{"formula": "tetragonal Au2SrF12", "sg": "P-4m2", "xc": "DFT (LDA)", "calculated smallest direct gap [eV]": 1.663}
{"formula": "orthorhombic In2AlN3", "sg": "Cmc21", "xc": "HSEsol", "calculated smallest direct gap [eV]": 2.036}
{"formula": "monoclinic La2SiO5", "sg": "C2/c", "xc": "HSE12s", "calculated smallest direct gap [eV]": 5.780, "hole mass (harmonic mean over directions) [m_e]": 1.909}
{"formula": "monoclinic C4H7BrClNS2", "sg": "Cc", "case": "under an applied pressure of 2 GPa", "xc": "HSE06+D3", "calculated smallest direct gap [eV]": 3.601}
{"formula": "monoclinic BiAsTe3", "sg": "P21/m", "xc": "SCAN+rVV10", "calculated smallest direct gap [eV]": 0.778}
{"formula": "trigonal TiHf4S5Se5", "sg": "P3m1", "case": "-1% (0001) biaxial strain", "xc": "HSE06+D3(BJ)", "remark": "doubtful: the run may have ended in a false, metastable or unconverged electronic or spin state", "calculated smallest direct gap [eV]": 0.802}
{"formula": "cubic antiperovskite Ca3GeO", "xc": "B1WC", "calculated smallest direct gap [eV]": 0.635, "measured": "Ca3GeO (Imma): optical gap = 0.8 eV (from a Tauc plot for a direct gap, at room temperature, by diffuse reflectance, on a pressed powder)"}
{"formula": "hexagonal PbHOBr", "sg": "P63mc", "xc": "optB88-vdW", "calculated smallest direct gap [eV]": 3.125}
{"formula": "rhombohedral AlAuS2", "sg": "R3m", "xc": "hybrid DFT (HSE06)", "calculated smallest direct gap [eV]": 2.291, "median energy of the optical transitions [eV]": 6.407}
{"formula": "trigonal BeMg5S3Se3", "sg": "P3m1", "xc": "SCAN", "calculated smallest direct gap [eV]": 3.474}
{"formula": "trigonal NiCs2TeO6", "sg": "P-3m1", "case": "under an applied pressure of 12 GPa", "xc": "evGW@r²SCAN", "calculated smallest direct gap [eV]": 5.123}
{"formula": "TlSe-type GaInSe2", "sg": "I4/mcm", "case": "+1.2% (001) biaxial strain", "xc": "optPBE-vdW", "remark": "doubtful: the gap is so narrow that the bands may be crossed or inverted", "calculated smallest direct gap [eV]": 0.117}
{"formula": "monoclinic V3CuO8", "sg": "C2/m", "case": "-1% (010) biaxial strain", "xc": "hybrid DFT (HSE06)", "remark": "doubtful", "calculated smallest direct gap [eV]": 2.653, "largest spin moment on one atom [μB]": 0.968}
{"formula": "monoclinic C14Cl8S2", "sg": "P21/c", "xc": "r²SCAN+rVV10", "calculated smallest direct gap [eV]": 2.506}
{"formula": "triclinic C4H5NO4Se", "sg": "P-1", "case": "uniaxial [010] strain of +1.6%", "xc": "DD-PBE0", "calculated smallest direct gap [eV]": 5.628}
{"formula": "orthorhombic PF3", "sg": "Ama2", "case": "under an applied pressure of 2 GPa", "xc": "DFT (LDA)", "calculated smallest direct gap [eV]": 5.625}